Computed values

1. C20H14F4O4 (space group P-1), at 2 GPa: CHGNet 0.3.0+D3(BJ) (machine-learned potential) volume 8.4 Å³/atom; vs measured: C20H14F4O4 (P-1) at ambient pressure: volume = 10.56 Å³/atom (203 K, diffraction)
2. SrMg4Ag5 (space group P4/mmm): DFT (PBEsol) volume 19.6 Å³/atom